GaAlBP$_{3}$ (P3m1), neutral Al on the B site, supercell of 54 atoms
functional: HSE06
calculated largest energy gap near the Fermi level: 1.625 eV
calculated electronic gap between occupied and empty levels: 1.625 eV

BaPdSeS (P2$_{1}$/m)
functional: PET-OMat-S+D3(BJ) (machine-learned potential)
volume per atom: 26.3 Å³/atom

Mn$_{2}$Ge (I4/mmm)
functional: LDA
magnetic moment per atom: 2.03 Bohr magnetons per atom

Ta3W2Mo (Cmmm)
functional: HSE06
electronic density of states near the Fermi level (within about 0.4 eV): 0.657 states/eV per atom

TaNi$_{6}$Ga (P4/mmm), W at the Ta position, sublattice concentration 1/4
functional: HSE06
ΔE$_{sub}$: 1.79 eV

La$_{4}$CSe$_{3}$ (P2/c)
functional: PBEsol
volume per atom: 25.7 Å³/atom

Hf$_{2}$PtSe$_{4}$S$_{2}$ (Cm)
functional: r²SCAN+D3(BJ)
reciprocal of the direction-averaged inverse hole effective mass: 0.480 m0

yttrium hypocarbide (Fd$\bar{3}$m)
functional: PBEsol
volume per atom: 22.2 Å³/atom
observed: Y2C (R-3m): volume = 22.71 Å³/atom (diffraction)